According to PBEsol, a neutral indium-site vacancy (4-fold site) in Ba2In2O5 (Pmm2) (36-atom cell) (remark: doubtful: the moment doesn't fit the electron count, so bands are partly filled on this k-mesh) has a total magnetization of the cell of 2.556 μB and a highest spin magnetic moment among all atomic sites of 0.365 μB.

According to PBEsol, BrCsF2Sn (010) (Cm) (3.6 Å film) has an IP of 5.60 eV.

At the SCAN+rVV10 level, S4SnW (Cm) shows an electronic DOS in a window of about ±0.4 eV centered on the Fermi energy of 0.303 states/eV per atom.

At the HSE06 level, the (110) surface of ScTiO (P4/nmm) (4.4 Å film) shows an electronic DOS in a window of about ±0.2 eV centered on the Fermi energy of 0.398 states/eV per atom.

At the vdW-DF-C09 level, Cl6CsTaTl (P3m1) (remark: doubtful: the cell and its end members may not have kept one structure) shows an energy of mixing ΔE_mix (reference states: Cs2TaCl6 and Tl2TaCl6, both in space group P-3m1) of 3.584 meV atom⁻¹.

At the TM level, yttrium-site tantalum in RuSn3Y (I4mm) (1 in 5) (remark: doubtful: it includes the strain energy of another functional's geometry) shows a substitutional energy of 4.70 eV.

According to MACE-MPA-0 (machine-learned potential), InSSc2 (11-20) (R3m) (8.8 Å film) has an E_surf of 0.95 J/m^2.

At the r²SCAN level, Ba2LaO6Rh (110) (Fm-3m) (6.0 Å film) shows an IP of 3.65 eV.

According to optB86b-vdW, germanium-site aluminum (5-fold site) in Ge3LaNi (I4mm) (1 in 15) has an electronic DOS in a window of about ±0.4 eV centered on the Fermi energy of 0.312 states/eV per atom.

At the MS-B86bl level, Ti2PdSi2 (P4/mbm) shows an electronic DOS in a window of about ±0.4 eV centered on the Fermi energy of 0.538 states/eV per atom.

At the PBEsol level, ordered Zr2.5Ti0.5O4 (Cmmm) shows a reflectance (589 nm) of 66.76 %, a n at 589 nm of 1.962, an imaginary part of the refractive index at 589 nm of 3.852, a n at 193 nm of 2.246 and an imaginary part of the refractive index at 193 nm of 0.645.

At the r²SCAN level, Ge2Hf3SiTi3 (10-10) (P-62m) (6.0 Å film) shows an E_surf of 2.37 J/m^2.

According to HISS, GdPdTl (10-10) (P-62m) (20.0 Å film) has an E_vac − E_F of 3.41 eV.

According to r2SCAN+D3(BJ), the (101) surface of CuAlSe2 (P42/m) (12.5 Å film) has an E_surf of 0.52 J/m^2.

According to HSE06, a neutral platinum-site vacancy in Pd9PtZn2 (P4/mmm) (48-atom cell) has an electronic DOS in a window of about ±0.4 eV centered on the Fermi energy of 0.750 states/eV per atom.

At the HSE06 level, nitrogen-site oxygen (5-fold site) in Ca3MnN3 (Cmcm) (1 in 12) shows a substitutional energy of -3.36 eV.

At the PBEsol level, C5Ta2Ti3 (Immm) shows an average volume per atom of 10.3 Å^3/atom.

At the BEEF-vdW level, a neutral interstitial carbon atom in Si7Zr10 (P-31m) (34-atom cell, Si-rich) (remark: doubtful: it includes the strain energy of another functional's geometry) shows a defect formation energy of -0.83 eV.

At the optB88-vdW level, a neutral platinum-on-arsenic antisite in AsPtSb (P213) (48-atom cell) shows a calculated energy gap between occupied and unoccupied states of 0.000 eV.

At the BLYP level, Nb5S2 (110) (I4/mmm) (9.5 Å film) (remark: doubtful: it includes the strain energy of another functional's geometry) shows an E_surf of 1.04 J/m^2.

According to PBEsol, Mg4NiSc5 (P4/mmm) (remark: without LO-TO splitting) has an ω_max(Γ) of 267 cm^-1.

According to LDA, the (101) surface of Sc2O (I41/amd) (11.9 Å film) has an E_vac − E_F of 3.20 eV.

At the LDA level, germanium-site rhodium in Bi2GeTe4 (R-3m) (1 in 4) (remark: doubtful: it includes the strain energy of another functional's geometry) shows a substitutional energy of 0.35 eV.

According to r2SCAN+SOC, the (100) surface of YTe2 (P4/nmm) (11.0 Å film) (remark: doubtful) has an electronic DOS in a window of about ±0.2 eV centered on the Fermi energy of 0.406 states/eV per atom.

At the r²SCAN level, the (110) surface of Mg5In4Al (P4/mmm) (4.5 Å film) shows an E_surf of 0.67 J/m^2.

According to r²SCAN, O6Sc2Zn3 (R3m) has a lattice parameter a of 3.328 Å and a c-axis lattice parameter of 41.72 Å.

At the PBEsol+DMFT level, Cu3Co2Pt4 (C2/m) shows a largest lasting magnetic moment of any d shell in the paramagnetic regime of 1.766 μB and a maximum instantaneous local moment of a d shell of 1.952 μB.

According to vdW-DF2, cesium-site rubidium in Cs2NiP2S6 (P21/c) (1 in 8) has a total magnetization of the cell of 8 μB and a highest spin magnetic moment among all atomic sites of 1.255 μB.

According to PBEsol, a neutral Sc vacancy in ScFe4Ga (F-43m) (24-atom cell, from the pure elements) has a defect formation energy of 4.24 eV.

At the HSE06 level, beryllium-site ruthenium in beta-BeO (1 in 16) shows a calculated largest spacing between adjacent energy levels near the Fermi level of 2.503 eV, a calculated energy gap between occupied and unoccupied states of 2.503 eV and a total magnetization of the cell of 2 μB. In the lab, undoped BeO (wurtzite, P63mc) shows a band gap of 10.6 eV.

At the r²SCAN level, In3NiSn2Y3 (10-10) (P-62m) (6.5 Å film) shows an electronic DOS in a window of about ±0.2 eV centered on the Fermi energy of 0.496 states/eV per atom.

At the r²SCAN level, Zn substituting for Al (site 2 of 2) in InAlO3 (R3) (1 in 8) shows a substitutional energy of 6.06 eV.